Computed values

Be4TeO7 (F-43m) by DFT-PBE -> formation energy per atom -2.2 eV/atom
Ga2BP3 (P3m1) by LDA+SOC -> orientationally averaged effective hole mass (harmonic average) 0.239 m0
CrB-type CaSi (Cmcm), -2% uniaxial strain along [010] by DFT-PBE -> mean density of states in a window of roughly ±0.2 eV centred on E_F 0.426 states/eV per atom, mean Fermi velocity ⟨v_F⟩ 3.556 10⁵ m/s, E(ε) − E(0) 2.568 meV per atom, uniaxial stress σ (positive in tension) -1.759 GPa
ordered Rb0.5Li0.5NbO3 (R3) by MACE-MPA-0 (machine-learned potential) -> volume per atom 17 Å^3/atom
B2 InLa by PET-OMat-S (machine-learned potential) -> volume per atom 31 Å^3/atom
CaCdGe (P-62m) by AM05 (remark: doubtful: it includes the strain energy of another functional's geometry) -> formation energy per atom -0.5 eV/atom
HfNb3O8 (Pmmm), +0.8% biaxial strain in the (001) plane by DFT-r2SCAN -> mean density of states in a window of roughly ±0.4 eV centred on E_F 0.435 states/eV per atom, E(ε) − E(0) 2.509 meV per atom, mean in-plane stress σ_∥ (positive = tensile) 4.315 GPa
ordered Mg0.5Zn0.5O (R-3m), -2.25% uniaxial strain along [0001], other dimensions held by DFT-r2SCAN -> lowest optical phonon frequency at Γ (imaginary shown as negative) 182.7 cm^-1, mean high-frequency relative permittivity 3.679
ScAlO3 (P3m1), at 10 GPa by DFT-PBE -> calculated bandgap 3.9 eV
NaLaTi2O6 (P4/mmm), at 12 GPa by PET-OMAD-S (machine-learned potential) -> Voigt–Reuss–Hill shear modulus 114.5 GPa, aggregate Young's modulus Y (VRH) 295.8 GPa, C11 431.4 GPa, C12 116.0 GPa, C13 145.0 GPa, C33 462.7 GPa
ilmenite-type ZnGeO3 (R-3) by PBEsol+D3(BJ) -> volume per atom 10 Å^3/atom
Ni3Si (Pm-3m) by DFT-PBE -> mean Fermi velocity ⟨v_F⟩ 1.618 10⁵ m/s, ħω_p (directional average) 1.783 eV, bulk resistivity × MFP, directional mean 25.12 10⁻¹⁶ Ω m²
WZ AlAs, +3% biaxial strain in the (0001) plane by MACE-MPA-0+D3(BJ) (machine-learned potential) -> volume per atom 24 Å^3/atom [measured: unstrained AlAs (F-43m): volume = 22.67 Å³/atom (diffraction)]
CdMnPI (Cm), +2% biaxial strain in the (001) plane, other dimensions held by DFT-PBEsol -> magnetic moment 0.0 Bohr magnetons per atom
In3As2Sb (Cm), Cm order with 50% unlike pairs by DFT-PBEsol -> formation energy per atom -0.1 eV/atom
Pb2HfTaO6 (P4/mmm) by PET-OMAD-S (machine-learned potential) -> volume per atom 14 Å^3/atom